Computed values

[r2SCAN meta-GGA] CsMnSb (#129): site magnetic moment (max.) = 4.31 Bohr magnetons, net magnetization = 0.00 T, magnetic energy difference ΔE = E_other − EFM (lowest-energy other order) = -224 meV per magnetic atom; vs observed: ordered moment = 4.31 μB (powder, for Mn, 10 K, neutron diffraction)
[r2SCAN meta-GGA] Ag₂F₅ (#12): site magnetic moment (max.) = 0.34 Bohr magnetons, net magnetization = 0.00 T, magnetic energy difference ΔE = E_other − EFM (lowest-energy other order) = -22 meV per magnetic atom
[optB86b-vdW] CuSnF₆ (#2) (remark: the magnetic order is undecided): site magnetic moment (max.) = 0.74 Bohr magnetons, net magnetization = 0.11 T
[r2SCAN meta-GGA] RbFeAs (P4/nmm): site magnetic moment (max.) = 3.01 Bohr magnetons, net magnetization = 0.00 T, absolute spin polarisation at the Fermi level = 0.0 %, magnetic energy difference ΔE = E_other − EFM (lowest-energy other order) = -270.2 meV per magnetic atom
[r2SCAN meta-GGA] MgCoSi (#74): site magnetic moment (max.) = 0.88 Bohr magnetons, net magnetization = 0.24 T, absolute spin polarisation at the Fermi level = 42 %, magnetic energy difference ΔE = E_other − EFM (lowest-energy other order) = 13 meV per magnetic atom
[HSEsol] Cs₂AgCl₄ (#123): site magnetic moment (max.) = 0.39 Bohr magnetons, net magnetization = 0.00 T, magnetic energy difference ΔE = E_other − EFM (lowest-energy other order) = -5 meV per magnetic atom
[GGA-PBE] Li₅Co₂Cr₃O₁₀ (#2): site magnetic moment (max.) = 2.27 Bohr magnetons, net magnetization = 0.20 T, magnetic energy difference ΔE = E_other − EFM (lowest-energy other order) = -76 meV per magnetic atom
[r2SCAN+rVV10] Zr2FeP2 (P-3m1): site magnetic moment (max.) = 1.41 Bohr magnetons, net magnetization = 0.00 T, absolute spin polarisation at the Fermi level = 0.0 %, magnetic energy difference ΔE = E_other − EFM (lowest-energy other order) = -126 meV per magnetic atom
[r2SCAN+U] CaMoF₆ (#2) (remark: the magnetic order is undecided): site magnetic moment (max.) = 1.10 Bohr magnetons, net magnetization = 0.17 T, magnetic energy difference ΔE = E_other − EFM (lowest-energy other order) = 0.0 meV per magnetic atom
[r2SCAN meta-GGA] MnNi₄Pt (#38): site magnetic moment (max.) = 3.64 Bohr magnetons, net magnetization = 1.13 T, absolute spin polarisation at the Fermi level = 51 %, magnetic energy difference ΔE = E_other − EFM (lowest-energy other order) = 42 meV per magnetic atom
[r2SCAN meta-GGA] Sc₂Ti₂C (#164) (remark: the magnetic order is undecided): site magnetic moment (max.) = 0.40 Bohr magnetons, net magnetization = 0.00 T, absolute spin polarisation at the Fermi level = 0.0 %, magnetic energy difference ΔE = E_other − EFM (lowest-energy other order) = -1 meV per magnetic atom
[r2SCAN meta-GGA] LiCu₄FeO₈ (#12): site magnetic moment (max.) = 1.99 Bohr magnetons, net magnetization = 0.43 T, absolute spin polarisation at the Fermi level = 97 %, magnetic energy difference ΔE = E_other − EFM (lowest-energy other order) = 4 meV per magnetic atom
[GGA-PBE] NiMnCr₂O₆ (#146): site magnetic moment (max.) = 2.62 Bohr magnetons, net magnetization = 0.84 T
[r2SCAN meta-GGA] Cu₂NiO₄ (#10): site magnetic moment (max.) = 0.73 Bohr magnetons, net magnetization = 0.00 T, absolute spin polarisation at the Fermi level = 74 %
[r2SCAN meta-GGA] Ti₃Cr₃Si₂B (#189): site magnetic moment (max.) = 1.78 Bohr magnetons, net magnetization = 0.46 T, absolute spin polarisation at the Fermi level = 35 %, magnetic energy difference ΔE = E_other − EFM (lowest-energy other order) = 122 meV per magnetic atom
[r2SCAN meta-GGA] Li₄Mn₅O₉ (#1): site magnetic moment (max.) = 3.79 Bohr magnetons, net magnetization = 1.49 T, absolute spin polarisation at the Fermi level = 100 %, magnetic energy difference ΔE = E_other − EFM (lowest-energy other order) = 11 meV per magnetic atom
[r2SCAN meta-GGA] CuPtO₂ (#53): site magnetic moment (max.) = 0.58 Bohr magnetons, net magnetization = 0.00 T, magnetic energy difference ΔE = E_other − EFM (lowest-energy other order) = -32.9 meV per magnetic atom
[r2SCAN meta-GGA] GdCu₂MnO₆ (#12): site magnetic moment (max.) = 6.84 Bohr magnetons, net magnetization = 0.68 T, absolute spin polarisation at the Fermi level = 100 %, magnetic energy difference ΔE = E_other − EFM (lowest-energy other order) = 4 meV per magnetic atom
[r2SCAN+U] Ce₃BiO₄Cl₄ (#25) (remark: the magnetic order is undecided): site magnetic moment (max.) = 0.94 Bohr magnetons, net magnetization = 0.15 T, magnetic energy difference ΔE = E_other − EFM (lowest-energy other order) = 0.0 meV per magnetic atom
[r2SCAN meta-GGA] Cs₂LiCu₃F₁₂ (#166): site magnetic moment (max.) = 1.17 Bohr magnetons, net magnetization = 0.00 T, magnetic energy difference ΔE = E_other − EFM (lowest-energy other order) = -95 meV per magnetic atom
[r2SCAN meta-GGA] Ruddlesden-Popper Sr₃Cr₂O₇ (#139): site magnetic moment (max.) = 1.65 Bohr magnetons, net magnetization = 0.00 T, absolute spin polarisation at the Fermi level = 0.0 %, magnetic energy difference ΔE = E_other − EFM (lowest-energy other order) = -25 meV per magnetic atom
[GGA-PBE] KLi₂MnS₄ (#121): site magnetic moment (max.) = 1.66 Bohr magnetons, net magnetization = 0.00 T, magnetic energy difference ΔE = E_other − EFM (lowest-energy other order) = -8.4 meV per magnetic atom
[r2SCAN meta-GGA] LiMnH₂ (#123): site magnetic moment (max.) = 2.92 Bohr magnetons, net magnetization = 0.00 T, absolute spin polarisation at the Fermi level = 0.0 %, magnetic energy difference ΔE = E_other − EFM (lowest-energy other order) = -74 meV per magnetic atom
[r2SCAN meta-GGA] BaMn₂As₂O (#123): site magnetic moment (max.) = 3.77 Bohr magnetons, net magnetization = 0.00 T, absolute spin polarisation at the Fermi level = 0.0 %, magnetic energy difference ΔE = E_other − EFM (lowest-energy other order) = -59 meV per magnetic atom
[r2SCAN meta-GGA] CsCoS₂ (#71): site magnetic moment (max.) = 2.25 Bohr magnetons, net magnetization = 0.00 T, magnetic energy difference ΔE = E_other − EFM (lowest-energy other order) = -45.9 meV per magnetic atom
[r2SCAN+U] Ni₄Sb₂O₉ (#9): site magnetic moment (max.) = 1.70 Bohr magnetons, net magnetization = 0.00 T, magnetic energy difference ΔE = E_other − EFM (lowest-energy other order) = -10 meV per magnetic atom
[r2SCAN meta-GGA] BaFe₂S₃ (#38): site magnetic moment (max.) = 3.10 Bohr magnetons, net magnetization = 0.00 T, magnetic energy difference ΔE = E_other − EFM (lowest-energy other order) = -196 meV per magnetic atom; vs observed: BaFe2S3 (orthorhombic Cmcm spin ladder): ordered moment = 1.29 μB (for Fe, neutron diffraction)
[r2SCAN meta-GGA] RhRuTcO₆ (#102): site magnetic moment (max.) = 1.10 Bohr magnetons, net magnetization = 0.00 T, absolute spin polarisation at the Fermi level = 78 %
[r2SCAN+U] Mn5(AsF6)2F18 (P-1): site magnetic moment (max.) = 2.38 Bohr magnetons, net magnetization = 0.00 T, magnetic energy difference ΔE = E_other − EFM (lowest-energy other order) = -3 meV per magnetic atom
[r2SCAN meta-GGA] FeTh₂S₅ (#15): site magnetic moment (max.) = 3.39 Bohr magnetons, net magnetization = 0.00 T, magnetic energy difference ΔE = E_other − EFM (lowest-energy other order) = -62 meV per magnetic atom
[r2SCAN meta-GGA] Ni₄BeAl (#123): site magnetic moment (max.) = 0.37 Bohr magnetons, net magnetization = 0.00 T, absolute spin polarisation at the Fermi level = 0.0 %, magnetic energy difference ΔE = E_other − EFM (lowest-energy other order) = -2 meV per magnetic atom
[r2SCAN+U] ZnNi₂Co₂O₅ (#139): site magnetic moment (max.) = 2.58 Bohr magnetons, net magnetization = 0.00 T, magnetic energy difference ΔE = E_other − EFM (lowest-energy other order) = -82 meV per magnetic atom